Computed values

YFe2CoH6 (Amm2); LDA; energy of formation -0.23 eV/atom
thallium bismuth sulfide (R-3m, No. 166), under 1 GPa; PW91; theoretical smallest direct gap 0.454 eV; vs expt.: TlBiS2 (R-3m) at ambient pressure: band gap = 0.4 eV
B2 ruthenium aluminide (Pm-3m, No. 221); SevenNet-l3i5 (machine-learned potential); bulk modulus 208 GPa; vs expt.: bulk modulus = 208 GPa (polycrystal, experimental column of Table 8)
WTaAl2 (P3m1, No. 156); r²SCAN; density of states within about 0.4 eV of the Fermi level 0.640 states/eV per atom
La2FeAl8 (P4/mmm, No. 123); PBE; energy of formation -0.31 eV/atom
B2Te5 (I4/m, No. 87); PBEsol; hole mass (harmonic mean over directions) 0.302 m_e; shear modulus (Hill average) 25.22 GPa; Young's modulus (Hill average) 58.05 GPa; elastic constant C11 60.73 GPa; elastic constant C12 -4.93 GPa
NbMoS2Se2, sheet; GFN1-xTB (tight binding); density of states within about 0.2 eV of the Fermi level 0.793 states/eV per atom
ordered Sn0.5Ge0.5O2 (P2/c, No. 13), -3.6% biaxial (100) strain at constant perpendicular cell length; r²SCAN; static permittivity 12.2
WCrO6, two-dimensional crystal, in-plane strain: +3%, biaxial; PBE; energy relative to the unstrained cell 7.880 meV/atom; mean in-plane stress, positive in tension 2.546 N/m
BePbSTe (R3m, No. 160); rev-vdW-DF2; mean Fermi velocity 11.29 10⁵ m/s
MoSSe (P-6m2), -1.6% uniaxial strain along [1-100]; GFN1-xTB (tight binding) (remark: doubtful: it relaxed to a cell whose proportions differ from the given one's by over 8%); volume 18.8 Å³/atom
HfVO4 (P-4m2, No. 115); PBE; largest spin moment on one atom 1.044 μB
PdCoOS (R3m), +2% biaxial strain in the (11-20) plane; PBE; volume 13.6 Å³/atom
TiNbCN (Cm, No. 8), biaxially strained by -0.75% in the (001) plane; r²SCAN; theoretical band gap 0.00 eV
TiLi2Al (Fm-3m, No. 225); RPBE; density of states within about 0.2 eV of the Fermi level 0.627 states/eV per atom; mean Fermi velocity 3.135 10⁵ m/s; shear modulus (Hill average) 44.34 GPa; Young's modulus (Hill average) 105.8 GPa; elastic constant C11 86.14 GPa; elastic constant C12 43.20 GPa
vanadium disulfide, two-dimensional crystal; BLYP (remark: doubtful: so small a gap may close between the k-points); theoretical band gap 0.03 eV
RuCu2 (Fm-3m, No. 225); LAK; net moment 0.68 μB/atom
NbWS4 (Cm, No. 8), biaxially strained by +1.2% in the (100) plane; optB88-vdW; density of states within about 0.2 eV of the Fermi level 0.450 states/eV per atom
Ga7Sb6As (R3m, No. 160); LDA; energy of formation -0.16 eV/atom
Y3TlZnP4 (P-43m, No. 215), biaxially strained by +1.6% in the (001) plane; HSE06@PBE; theoretical smallest direct gap 2.188 eV
Cd3HgS3Se (Pm, No. 6); PBEsol; lattice constant a 6.818 Å; lattice constant b 4.183 Å; lattice constant c 7.241 Å; density 5.734 g/cm³; mean distance to the nearest neighbour 2.544 Å; β of the conventional cell 90.03 °
hcp palladium, under 4.5 GPa; SCAN; volume 14.6 Å³/atom; vs expt.: Pd (Fm-3m) at ambient pressure: volume = 14.75 Å³/atom (diffraction)
Li3Ge2 (P4/mbm, No. 127); PBE; energy of formation -0.29 eV/atom
BiSbTe2 (P3m1), -2.4% biaxial strain in the (0001) plane; r²SCAN+rVV10; theoretical band gap 0.00 eV